Simulation summary

PBEsol predicts that CuCd2GaS4 in I-4 (remark: without LO-TO splitting) has a top optical phonon of 343 cm-1. r2SCAN gives W2IrRh in Cmmm a transverse speed of sound in a polycrystal of 3.156 km/s and an elastic Debye temperature of 425.5 K. r2SCAN gives Ta2V2WFe in P4mm (remark: doubtful) an energy of formation of -0.04 eV/atom. PBEsol gives In2SnTeO8 in Cmmm (remark: without LO-TO splitting) a top optical phonon of 729 cm-1. r2SCAN gives Ge2SiC in P-4m2 (+1.5% uniaxial strain along [110]) a mean transverse strain of -0.347 %. PET-OMAD-S (machine-learned potential) gives HfRu2Si in Fm-3m a shear modulus (Hill average) of 115.6 GPa, a Young's modulus (Hill average) of 298.2 GPa, an elastic constant C11 of 420.3 GPa, an elastic constant C12 of 144.1 GPa, an elastic constant C44 of 102.7 GPa and a Poisson's ratio (Hill average) of 0.289. GFN1-xTB (tight binding) gives CSi7 in I-42m a volume of 18.7 Å³/atom. LDA gives InBSb2 in P-4m2 a volume of 24.4 Å³/atom. r2SCAN gives Sc2ZnIn in P4/mmm a density of states within about 0.2 eV of the Fermi level of 0.671 states/eV per atom and a mean Fermi velocity of 3.159 10⁵ m/s. MS0 gives Nb4C3N in P4/mmm (on the lattice of Hf4C3N) a density of states within about 0.2 eV of the Fermi level of 0.431 states/eV per atom. PET-MAD-S 1.6 (machine-learned potential) gives Sr3CaBr8 in I4/mmm (ε = +3% along [001], all other strain components zero) (remark: without LO-TO splitting) a top optical phonon of 161 cm-1. Experimentally, unstrained CdSnP2 (I-42d) has a band gap of 1.17 eV. PBEsol gives cadmium tin diphosphide (CdSnP2) in I-42d (at the lattice parameters of ZnSnP2) a calculated smallest direct gap of 0.932 eV. PET-OMAD-S (machine-learned potential) predicts that Sr2Mg4Bi3Sb in Amm2 has a bulk modulus of 34 GPa. AM05 predicts that CuPt in P4/mmm (remark: without LO-TO splitting) has a top optical phonon of 242 cm-1. r2SCAN gives ZrAuZnSn in Pmmm an energy of formation of -0.42 eV/atom. As measured, WS2 (P63/mmc) has a band gap of 1.35 eV (layer-type). GFN1-xTB (tight binding) gives tungstenite (tungsten disulphide) in P63/mmc (remark: doubtful: it relaxed to a cell whose proportions differ from the given one's by over 8%) a calculated band gap of 1.85 eV. LDA+SOC gives CSi3 in P-6m2 a density of states within about 0.2 eV of the Fermi level of 0.164 states/eV per atom. r2SCAN+rVV10 predicts that Hf2VS3Se3 in R3 has a volume of 22.3 Å³/atom. MS-B86bl predicts that BaCdIn3 in I4mm has a volume of 29.7 Å³/atom. HSE06 predicts that KNa2AuS2 in Pnnm has a volume of 28.5 Å³/atom. r2SCAN+D3(BJ)-ATM gives In2GaPSb2 in P3m1 a calculated band gap of 0.00 eV. TM gives InAl7N5P3 in Pm an energy of formation of -0.67 eV/atom. r2SCAN predicts that Sc3AlN4 in Amm2 has a highest zone-centre vibration of the computed cell of 726.5 cm⁻¹. r2SCAN gives Sn2PbSi5 in P-42m (-2.25% [001] uniaxial strain) a lowest optical phonon at the zone centre (negative if imaginary) of 58.97 cm⁻¹.